AgY (Pm-3m) / r2SCAN0 / ΔH_f: -0.30 eV atom⁻¹; vs lab value: formation enthalpy = -53.6 kJ/mol
CrB-type PtZr / r2SCAN-L / ΔH_f: -1.14 eV atom⁻¹; vs lab value: formation enthalpy = -190 kJ/mol
Hf3Ge2 (P4/mbm) / AM05 / ΔH_f: -0.78 eV atom⁻¹
CeMoO4Cl (Pc) / r2SCAN+U / ΔH_f: -2.68 eV atom⁻¹
A15 Nb3Pb (Pm-3n) / vdW-DF2 / ΔH_f: 0.27 eV atom⁻¹; vs lab value: formation enthalpy = -41.6 kJ/mol (high-temperature direct synthesis calorimetry)
PbCsI2Br (Pnma) / LAK / ΔH_f: -1.30 eV atom⁻¹
rock-salt CsF / BEEF-vdW, with its ensemble's spread / ΔH_f: -2.79 eV atom⁻¹; vs lab value: formation enthalpy = -553.5 kJ/mol (cubic, 298 K)
RuSe2 (Pa-3) / B3LYP / ΔH_f: -0.54 eV atom⁻¹; vs lab value: formation enthalpy = -38.6 kcal/mol, or -0.558 eV/atom (298 K)